First-principles data

* BiSCl (P3m1): r²SCAN+D4 heat of formation -0.8 eV atom⁻¹; vs measured: BiSCl (Pnma): formation enthalpy -207.5 kJ/mol (powder, 298 K, decomposition pressure measurements)